First-principles data

When Cd2TeO5 (#15) is calculated with DFT (r2SCAN), the theoretical least direct gap is 1.20 eV.
When AlSbSe4 (#23) is calculated with hybrid DFT (HSE06), the theoretical least direct gap is 2.17 eV.
When Ga2SbS2 (P-3) is calculated with hybrid DFT (HSE06), the theoretical least direct gap is 0.36 eV.
When SmScO3 (Pnma) is calculated with hybrid DFT (HSE06) (remark: 4f levels left out), the theoretical least direct gap is 6.23 eV and the theoretical band gap with spin-orbit coupling is 6.21 eV. In the lab, SmScO3 (Pnma) shows an optical gap of 5.55 eV (from extrapolating the direct absorption edge, at an unstated temperature, by spectroscopic ellipsometry, on a film) and a band gap of 5.55 eV (film, ellipsometry).